Computed values

Y₂Mn₂Ga (Cmmm) | r²SCAN (remark: without LO-TO splitting) | highest optical phonon frequency at Γ 339 cm-1
8H-SiC (P63mc), at 7.5 GPa | GFN1-xTB (tight binding) | cell volume per atom 10.9 Å³ per atom [experimental value: SiC (8-layer polytype, P63mc) at ambient pressure: volume = 10.34 Å³/atom (diffraction)]
Ba₂CdS₃ (Immm) | r²SCAN (remark: without LO-TO splitting) | highest optical phonon frequency at Γ 247 cm-1
Ba₃RaF₈ (Pm-3m) | PBEsol | bulk modulus B 60 GPa
MgYScPt₂ (I-4m2), +1.5% biaxial strain parallel to (001) | PET-OMat-S (machine-learned potential) | lowest ω_opt(Γ) (< 0 if imaginary) 54.17 cm-1
Ti₄N (Pm-3m), fixed Zr₄N cell | SCAN | net spin moment 0.24 μB/atom
Ag₈In₃Sn (Imm2) | r²SCAN | formation energy per atom -0.02 eV/atom
RbLi₂Bi (R-3m) | PBEsol | G_VRH 11.76 GPa | Hill-averaged Young's modulus 28.22 GPa | second-order elastic constant C11 54.75 GPa | second-order elastic constant C12 8.31 GPa | second-order elastic constant C13 1.31 GPa | second-order elastic constant C33 23.59 GPa
Rb₂TlTaSe₄ (I-42m) | MACE-MPA-0 (machine-learned potential) | second-order elastic constant C11 29.46 GPa | second-order elastic constant C12 5.99 GPa | second-order elastic constant C13 4.39 GPa | second-order elastic constant C33 31.38 GPa | second-order elastic constant C44 -4.22 GPa
ZrTiS₄ (Imma) | PBEsol | formation energy per atom -1.46 eV/atom
Al4NP2As (R3m) | r²SCAN | theoretical energy gap 0.21 eV
NbNiPd (I4mm) | PBEsol | density of states N(E) averaged over approximately EF ± 0.2 eV 0.684 states/eV per atom | Fermi velocity averaged over the Fermi surface 3.189 10⁵ m/s
Hf₄CoP (I422) | PBEsol | formation energy per atom -0.71 eV/atom
SrMg2H6 (P-31m) | SCAN+rVV10 | formation energy per atom -0.41 eV/atom
MgAuZn (Pm) | HISS | theoretical energy gap 0.00 eV
BaSr₅Mg₂Ag₄ (I4/mmm) | HSE06 | theoretical energy gap 0.00 eV